| formula | symmetry | system | theory | work function φ [eV] | experimental value |
|---|---|---|---|---|---|
| L10 iron platinum (2 0 1) | P4/mmm | - | DFT (r2SCAN) | 4.55 | - |
| L10 GaMn (1 1 0) | P4/mmm | - | DFT (r2SCAN) | 4.44 | - |
| Ti2GeSi | Pmn21 | (120) surface | DFT (r2SCAN) | 4.39 | - |
| Mg4YTe6 (0001) | P-3m1 | - | DFT (r2SCAN) | 5.99 | - |
| Sc3Sb2Se (1 0 3) | Immm | - | DFT (r2SCAN) | 3.65 | - |
| Heusler InHfAu2 (2 1 1) | - | - | DFT (r2SCAN) | 4.25 | - |
| TaLaC2 (10-14) | R-3m | - | r²SCAN+rVV10 | 3.15 | - |
| Ti2Cr2N5 (1 0 3) | C2/m | - | DFT (r2SCAN) | 4.12 | - |
| Al7Ti5 (1 1 -1) | C2/m | - | DFT (r2SCAN) | 4.41 | - |
| Al3CuSc2 (20-25) | R-3m | - | DFT (r2SCAN) | 3.68 | - |
| Pt3IrGe4 (1 0 -3) | P21/m | - | DFT (r2SCAN) | 4.97 | - |
| CoGeO4 | Cmmm | (100) surface | DFT (r2SCAN) | 7.11 | - |
| W2Tc3 | P42/mnm | (301) surface | DFT (r2SCAN) | 4.48 | - |
| HgBa (2 1 1) | Pm-3m | - | DFT (r2SCAN) | 2.39 | - |
| GaTi2GeC (1 0 0) | Pnma | - | DFT (r2SCAN) | 4.68 | - |
| Ag3Mg (1 1 2) | I4/mmm | - | DFT (r2SCAN) | 4.31 | - |
| Ir3Os3Re (0001) | P63/m | - | DFT (r2SCAN) | 5.45 | - |
| AlRu2FeSc2 (1 1 2) | Cmcm | - | DFT (r2SCAN) | 3.53 | - |
| Pt14CuGe | P-1 | (12-1) surface | DFT (r2SCAN) | 5.58 | - |
| L21 GaVRu2 (3 3 1) | - | - | DFT (r2SCAN) | 4.36 | - |
| Sn4LiSe8 (02-21) | R-3m | - | DFT (r2SCAN) | 4.90 | - |
| Co3In6Te | I4/mmm | (100) surface | DFT (r2SCAN) | 4.37 | - |
| GaRh2Mg (0001) | P63/mmc | - | DFT (r2SCAN) | 3.57 | - |
| vanadium ditelluride (0 0 1) | C2/m | - | r²SCAN+rVV10 | 5.18 | VTe2 (P-3m1): work function = 4.7 eV (film, 1 layer, (001) face, 300 K, synchrotron photoemission) |